Calculated properties

r2SCAN+rVV10 gives AgBiO2 (space group P21/m) a mean Bader atomic volume of silver of 20.6 Å3, a mean Bader atomic volume of bismuth of 19.6 Å3 and a mean Bader atomic volume of oxygen of 13.4 Å3.
r2SCAN+rVV10 gives Rb<sub>2</sub>KGdI<sub>6</sub> (space group C2) an occupation n_4p per Rb atom of 6.0, a centroid of the occupied Rb 4p PDOS (E<sub>VBM</sub> = 0) of -9.66 eV, an occupation n_3p per K atom of 6.0, a centroid of the occupied K 3p PDOS (E<sub>VBM</sub> = 0) of -12.73 eV, an occupation n_5d per Gd atom of 1.8 and an occupation n_4f per Gd atom of 7.1.
r2SCAN+U gives Rb<sub>3</sub>Ce(BO<sub>3</sub>)<sub>2</sub> (space group P-3m1) a m*<sub>DOS</sub> (electrons) of 0.44 m₀, an effective DOS N<sub>c</sub> (T = 300 K) of 7.4e+18 per cm³, an energy separation to the next conduction band of the same spin of 0.80 eV, a ΔE from CBM to opposite-spin CBM of 0.03 eV, a hole density-of-states effective mass of 27 m₀ and an effective valence band density of states (300 K) of 3.5e+21 per cm³.
r2SCAN+rVV10 predicts that C<sub>4</sub>H<sub>14</sub>F<sub>2</sub>N<sub>2</sub>O<sub>10</sub>P<sub>2</sub>U<sub>2</sub> (space group P-1) has a stiffness coefficient c<sub>11</sub> of 35.4 GPa, a stiffness coefficient c<sub>12</sub> of 19.0 GPa, a stiffness coefficient c<sub>13</sub> of 11.5 GPa, a stiffness coefficient c<sub>22</sub> of 77.0 GPa, a stiffness coefficient c<sub>23</sub> of 16.6 GPa and a stiffness coefficient c<sub>33</sub> of 45.9 GPa.
DFT (r2SCAN) gives ScZn<sub>3</sub> (space group Cmcm) an interband part of Im ε(ω) at a photon energy of 3 eV of 13 and an interband part of Im ε(ω) at a photon energy of 5 eV of 9.8.
DFT (r2SCAN) gives ZrAgInGa (space group Pmmm) (remark: metallic, and in good metals electrons carry most of the heat) a Pugh ratio (K/G) of 1.97, a longitudinal sound velocity of 4.58 km s⁻¹, a transverse elastic wave velocity v<sub>t</sub> of 2.52 km s⁻¹, a mean sound speed of 2.81 km s⁻¹, a Debye temperature θ<sub>D</sub> of 313 K and a minimum lattice thermal conductivity of 0.75 W/(m K).
DFT (r2SCAN) gives Ti<sub>8</sub>PdAu<sub>3</sub> (space group P4/mmm) a free-carrier plasma energy without interband screening of 3.51 eV, a minimum principal-axis bare plasma energy ħω_p,min of 2.84 eV, a first (lowest) plasmon energy of 12.70 eV, a −Re(ε)/Im(ε) at a wavelength of 633 nm of 0.12, a solar absorptance of an opaque sample of 40 % and a luminous transmittance T<sub>lum</sub> for a 10 nm thin film of 17 %.
DFT (r2SCAN) gives Sc<sub>2</sub>Pt<sub>2</sub>InGa<sub>3</sub> (space group Cm) an interband part of Im ε(ω) at a photon energy of 0.5 eV of 46, an interband part of Im ε(ω) at a photon energy of 0.75 eV of 30, an interband part of Im ε(ω) at a photon energy of 1 eV of 22, an interband part of Im ε(ω) at a photon energy of 1.25 eV of 26, an interband part of Im ε(ω) at a photon energy of 1.5 eV of 27 and an interband part of Im ε(ω) at a photon energy of 2 eV of 20.
DFT (r2SCAN) gives YAg<sub>3</sub>Sc<sub>2</sub>S<sub>6</sub> (space group C2/m) an average electron effective mass of 1.60 m₀.
r2SCAN+rVV10 gives antimony arsenide (space group C2/m) an abs. cross section per particle volume (small sphere in water, 400–700 nm) of 7.1 μm²/μm³ and an abs. cross section per particle volume (small sphere in water, 700–1350 nm) of 1.9 μm²/μm³.
DFT (r2SCAN) gives Y<sub>3</sub>Ag<sub>4</sub>Si<sub>4</sub> (space group Immm) an interband part of Im ε(ω) at a photon energy of 0.5 eV of 45, an interband part of Im ε(ω) at a photon energy of 0.75 eV of 36, an interband part of Im ε(ω) at a photon energy of 1 eV of 29, an interband part of Im ε(ω) at a photon energy of 1.25 eV of 25, an interband part of Im ε(ω) at a photon energy of 1.5 eV of 17 and an interband part of Im ε(ω) at a photon energy of 2 eV of 11.
r2SCAN+rVV10 predicts that BaAgSb (space group R3m) has a volume per atom of 32.3 A^3/atom. Measurements on BaAgSb (P63/mmc) find a volume of 30.99 Å³/atom (diffraction).
hybrid DFT (HSE06) gives SrAcCoO4 (space group Ama2) a calculated electronic band gap of 0.00 eV.
DFT (r2SCAN) gives Ti<sub>5</sub>Zn (space group P-62m) an abs. cross section per particle volume (small sphere in water, 400–700 nm) of 14 μm²/μm³ and an abs. cross section per particle volume (small sphere in water, 700–1350 nm) of 3.7 μm²/μm³.
r2SCAN+rVV10 predicts that Y4OsBr4 (space group C2/c) has a m*<sub>DOS</sub> (electrons) of 7.2 m₀, an effective DOS N<sub>c</sub> (T = 300 K) of 4.9e+20 per cm³, an energy distance from the lowest conduction band to the next of 0.00 eV, an effective mass (holes) of 2.3 m₀, a hole density-of-states effective mass of 6.0 m₀ and an effective valence band density of states (300 K) of 3.7e+20 per cm³.
DFT (r2SCAN) predicts that Hf<sub>6</sub>CrBi<sub>2</sub> (space group P-62m) has a N_5d(E<sub>F</sub>) of Hf in states/(eV·Hf atom) of 0.63, a N_3d(E<sub>F</sub>) of Cr in states/(eV·Cr atom) of 0.67, a N_6s(E<sub>F</sub>) of Bi in states/(eV·Bi atom) of 0.003 and a N_6p(E<sub>F</sub>) of Bi in states/(eV·Bi atom) of 0.069.
DFT (r2SCAN) gives AlMo4S8 (space group F-43m) an effective valence band density of states (300 K) of 2.9e+20 per cm³, an energy separation to the next valence band of the same spin of 0.03 eV and an E<sub>VBM</sub> − E<sub>VBM</sub>(opposite spin) of 0.09 eV.
DFT (r2SCAN) predicts that Na2RaSi2O6 (space group P21) has a zz component of the Ra electric-field-gradient tensor in its principal axis system of 21.2 ×10²¹ V/m² and an EFG asymmetry (Ra) of 0.38.
DFT (r2SCAN) predicts that Zn<sub>2</sub>PaPuO<sub>8</sub> (space group Cmmm) has an abs(m<sub>spin</sub>) on Pu (SOC) of 0.93 μB and a net spin moment with SOC of 0.94 μB per formula unit.
hybrid DFT (HSE06) predicts that Cs<sub>2</sub>SeI<sub>4</sub> (space group I4/mmm) has a calculated direct band gap of 2.47 eV, a calculated band gap including spin-orbit coupling of 2.35 eV and a calculated spin-orbit-corrected direct band-gap energy of 2.39 eV.
r2SCAN+rVV10 predicts that CsC<sub>6</sub>HO<sub>4</sub>Cl<sub>2</sub>·2H<sub>2</sub>O (space group P2<sub>1</sub>/c) has an enthalpy of formation of -0.82 eV atom⁻¹.
r2SCAN+rVV10 predicts that PaHTeBr (space group R3m) has a calculated width of the forbidden gap in the insulating spin sub-band of 1.90 eV.
DFT (r2SCAN) gives Ba<sub>2</sub>PbTeO<sub>6</sub> (space group C2/m) an average Ba Bader charge of 1.61 e, an average Pb Bader charge of 1.44 e, an average Te Bader charge of 3.35 e and an average O Bader charge of -1.33 e.
r2SCAN with spin–orbit coupling gives KBaHgAs (space group F-43m) a r2SCAN E<sub>g</sub> w/ SOC of 0.87 eV.